Calculated properties

| formula | space group | functional | formation energy [eV atom⁻¹] | experiment |
|---|---|---|---|---|
| ilmenite-type ZnSiO3 | R-3 | HSE06 | -2.26 | ZnSiO3 (phase not stated): formation enthalpy -1260 kJ/mol (298 K) |
| tetragonal Al4AuNi | No. 141 | r2SCAN | -0.47 | - |
| cubic SnLi | No. 221 | PBEsol | -0.35 | SnLi (ζ): formation enthalpy -70.2 kJ/mol |
| rhombohedral V2ZrH3 | No. 166 | r2SCAN | -0.35 | - |
| Ni3Sn-type lanthanum trialuminide | No. 194 | r2SCAN+rVV10 | -0.48 | formation enthalpy -176 kJ/mol, or -0.456 eV/atom (powder, direct calorimetry) |
| triclinic HgPbI4 | No. 1 | r2SCAN+rVV10 | -0.51 | - |
| monoclinic In3ICl2 | No. 11 | r2SCAN+rVV10 | -0.84 | - |
| monoclinic lithium aluminum hydride (LiAlH4) | No. 14 | r2SCAN | -0.23 | LiAlH4 (monoclinic, P21/c): formation enthalpy -117 kJ/mol (298.15 K) |
| NaTl2Bi | Fm-3m | PBEsol | -0.18 | - |
| orthorhombic GaRh2La | No. 63 | PBE | -0.64 | - |
| hexagonal Y5Si3 | No. 193 | PBE | -0.73 | - |
| KNaLi2(SO4)2 | P-3m1 | r2SCAN+rVV10 | -1.96 | - |
| tetragonal lanthanum oxyiodide (LaOI) | No. 129 | r2SCAN+D4 | -3.11 | - |
| Ni3P-type Ta3Ge | - | r2SCAN+rVV10 | -0.32 | - |
| K3AcI6 | C2 | r2SCAN+rVV10 | -1.70 | - |
| tetragonal Cu2CaGe2 | No. 139 | r2SCAN | -0.41 | - |